Simulation summary

PBEsol gives MgZn (space group R-3m, rhombohedral) a volume of 17.3 Å^3/atom.

r²SCAN gives 4H-Cu (uniaxial [11-20] strain of +1.5%) a volume of 11.5 Å^3/atom. In experiments on unstrained Cu (Fm-3m), the volume is 11.83 Å³/atom (diffraction).

r²SCAN predicts that L10 FePd has a volume of 13.7 Å^3/atom.

PET-MAD-S 1.6 (machine-learned potential) gives Nb2Ta2CN3 (space group Cmmm, orthorhombic) a volume of 10.9 Å^3/atom.